aluminum arsenide (AlAs), (110) face, film 10.1 angstroms in thickness
functional: PBE+D3(BJ)
electron affinity χ: 4.6 eV
measured: AlAs (F-43m): electron affinity 3.5 eV (300 K)

antifluorite rubidium sulfide, (111) face, film 4.5 angstroms in thickness
functional: r²SCAN
electron affinity χ: 0.9 eV

Ga2AlAs2Sb (Pmn21), (100) surface, 8.2 Å film
functional: HSE06@PBE
electron affinity χ: 3.8 eV

In$_{2}$GaAlN$_{4}$ (P3m1, trigonal), (11$\bar{2}$0) face, film 5.1 angstroms in thickness
functional: HSE06@PBE
electron affinity χ: 4.4 eV

wurtzite boron phosphide, (10$\bar{1}$0) face, film 16.6 angstroms in thickness
functional: r²SCAN
electron affinity χ: 4.4 eV

GeSi$_{2}$N$_{4}$ (P2$_{1}$/m, monoclinic), (010) face, film 6.0 angstroms in thickness
functional: DFT-LDA
electron affinity χ: 4.9 eV

ordered Sc$_{0.5}$In$_{0.5}$N (R$\bar{3}$m, rhombohedral), (10$\bar{1}$0) face, film 3.7 angstroms in thickness
functional: WC
electron affinity χ: 3.8 eV

wurtzite cadmium telluride (P6$_{3}$mc, hexagonal), (11$\bar{2}$0) face, film 9.3 angstroms in thickness
functional: HSE06@PBE
electron affinity χ: 3.7 eV
measured: CdTe (F-43m): electron affinity 4.28 eV